First-principles data

With DFT (r2SCAN), we obtain for In2Ga2Al2SbN5 (space group #5) a V/N of 14.6 Å³ per atom.
Calculations on Pd2Cu3In2 (space group #12) with DFT (r2SCAN) yield a lowest optical-branch frequency at the BZ center (negative for an imaginary mode) of 63.34 cm⁻¹.
With DFT-PBEsol, we obtain for Ba5Ga5Al (space group #187) a formation energy per atom of -0.37 eV per atom.
Calculations on β-MgMoO4 (space group C2/m) (-1.5% biaxial strain in the (001) plane) with hybrid DFT (HSE06) yield a calculated E_g (direct) of 5.346 eV, a strain energy E_s of 3.910 meV atom⁻¹ and an average in-plane stress (tensile positive) of -2.848 GPa. In experiments on MgMoO4 (C2/m), the optical gap is 4.97 eV (the energy at which the edge's Urbach tails converge, from 100 to 500 K, by optical absorption, on a single crystal).
With r2SCAN+rVV10, we obtain for W2TiSe4Te2 (space group #156) a DOS within ~0.2 eV of E_F of 0.304 states/eV per atom.
Calculations on Pb7Bi2 (space group #162) (-0.8% isotropic strain within the (0001) plane) with DFT (LDA) yield a V/N of 28.8 Å³ per atom.
With PET-OMat-S (machine-learned potential), we obtain for Sc4GeSe3 (space group #65) a bulk modulus B of 77 GPa.
Calculations on In2AlAs3 (space group P-3m1) with DFT-PBEsol (remark: without LO-TO splitting) yield a highest optical phonon frequency at Γ of 225 cm⁻¹.
With r2SCAN+D3(BJ), we obtain for SPF3 (space group #62) an electron band mass of 1.55 m_0.
With hybrid DFT (HSE06), we obtain for Sr4Hf3O10 (space group #139) a calculated bandgap of 5.24 eV.
Calculations on Mg4RhNi2Ag (space group #166) with DFT-PBEsol yield a DOS within ~0.2 eV of E_F of 0.520 states/eV per atom.
With hybrid DFT (HSE06), we obtain for Mg2Cd2HgTe5 (space group #8) a calculated bandgap of 1.75 eV.
With DFT (LDA), we obtain for MnFeCo2Ni4 (space group #25) (-1.5% isotropic strain within the (001) plane) a calculated bandgap of 0.00 eV.
Calculations on SiTe2 (space group P63/mmc) with hybrid DFT (HSE06) yield a calculated bandgap of 0.00 eV.
With hybrid DFT (HSE06), we obtain for ZnAlGaSe2Te2 (space group C2) (remark: doubtful) an electron band mass of 0.30 m_0.
With hybrid DFT (HSE06), we obtain for Pb3Si4C5 (space group #156) a calculated bandgap of 0.00 eV.